First-principles data

crystal	method	remark	spin moment at the Ni site [Bohr magnetons]	experiment
CdCl2-type NiI2	BLYP	it relaxed far from the starting structure	1.29	ordered moment = 1.6 μB (for Ni, at 4.2 K)
rutile-type NiF2	PBE+D3	D3 may have made this false	1.60	ordered moment = 1.99 μB (rutile, powder, for Ni, neutron diffraction)